Computed values

| formula | space group | case | observed | theory | remark | result |
|---|---|---|---|---|---|---|
| W3MoCu2Al10 | P4/mmm | -1% biaxial strain in the (001) plane | - | GGA-PBEsol | - | calculated Eg 0.00 eV |
| MnB₂ | Pmmn | - | MnB2 (P6/mmm): band gap 0 eV (a metal, no gap) | optPBE-vdW | - | calculated Eg 0.00 eV |
| Ga₄Co₂Sc | I4/mmm | at 8 gigapascals | - | GGA-PBEsol | - | net magnetization 0.04 μ_B/atom |
| Ga₃CuLa | I4mm | - | volume 19.17 Å³/atom (293 K, diffraction) | WC | - | average volume per atom 18.8 Å3/atom |
| Ba2LaNbO6 | C2/m | +4.5% shear strain between [010] and [100] | - | PET-OMat-S (machine-learned potential) | - | E_strain 3.581 meV/atom; shear stress τ 1.611 GPa |
| InBSb₂ | P3m1 | - | - | SOGGA11 | - | enthalpy of formation 0.34 eV per atom |
| Co₂Cr | Cmcm | +2% biaxial strain parallel to (001) | - | r²SCAN-L | - | calculated Eg 0.00 eV |
| Ga₃NbHf₄ | I4/mmm | - | - | MACE-MPA-0 (machine-learned potential) | - | min. optical phonon freq. at Γ (imag. as negative) 73.69 cm^-1 |
| Sc4N2Te3 | Pnma | +3% uniaxial strain along [100] | - | PET-MAD-S 1.6 (machine-learned potential) | - | average volume per atom 23.0 Å3/atom |
| C₁₀H₁₀Cl₂HgN₆O₂ | P-1 | at 4.5 gigapascals | - | r²SCAN+D3(BJ) | - | calculated Eg 2.10 eV |
| Ni₄Zr₃Ge₂Si₂ | Immm | - | - | PET-OMat-S (machine-learned potential) | without LO-TO splitting | highest phonon wavenumber at q = 0 (without LO–TO splitting) 387 cm^-1 |
| Mo₅VGe₂ | P-4m2 | - | - | HSE | - | mean density of states in a window of roughly ±0.2 eV centred on EF 0.402 states/eV per atom |